Calculated properties

MgTa2O6 in P42/mnm was studied in DD-r2SCANH with spin-orbit coupling, where its computed band-gap energy equals 5.20 eV. In experiments on MgTa2O6 (P42/mnm), the optical gap is 4.28 eV (at an unstated temperature, from the absorption edge in transmission, on a single crystal).